Computed values

compound, symmetry, case, method, remark, calculated energy band gap [eV], lab value
bismuth triselenide, "P21/m, No. 11", -, LDA, -, 0.84, "Bi2Se3 (rhombohedral, R-3m): band gap = 0.3 eV (single crystal)"
SnLa2CaO6, "R-3, No. 148", -, SG4, -, 4.02, -
YbRbS2, "P63/mmc, No. 194", -, HLE17, 4f levels left out, 3.08, -
BiSc2LiO6, "R3, No. 146", "ε_biax = -2.25% in the (0001) plane, all other strains zero", HSE06, -, 4.13, -
Al5As4Bi, I-4, -, r2SCAN+D3(BJ), -, 1.57, -
PbBi2SnO6, "R3, No. 146", -, HSE06, -, 2.99, -
Al4CuAg3Te8, "P-4, No. 81", -, HSE06, -, 2.08, -
Al7PSb6, "I-4m2, No. 119", +1% axial strain in the [100] direction, HSE06, -, 1.39, -
bcc aluminium, -, -, HSEsol, -, 0.00, "Al (Fm-3m): band gap = 0 eV (a metal, no gap)"
ordered SnS0.2Se0.6Te0.2, "I4mm, No. 107", -1% axial strain in the [001] direction, HSE03, doubtful: the gap is so narrow that the bands may be crossed or inverted, 0.07, -
Ag2GeS3, Cmc21, -, evGW0@r2SCAN, -, 1.82, "band gap = 2.04 eV (powder, UV-vis diffuse reflectance)"
CsCl-type lanthanum monoarsenide, -, -, HSE12s, -, 0.00, -
ZnCo2Gd3, "P4/mmm, No. 123", cell parameters taken from Lu3Co2Zn, HISS, -, 0.00, -
AuCrTe4, "P2/m, No. 10", -, HSE06, -, 0.00, -
GaPdIrFe, "F-43m, No. 216", -, r²SCAN, -, 0.00, -
silicon(IV) selenide, "P21/c, No. 14", -, HSE06+D3, -, 3.45, SiSe2 (phase not stated): band gap = 2.4 eV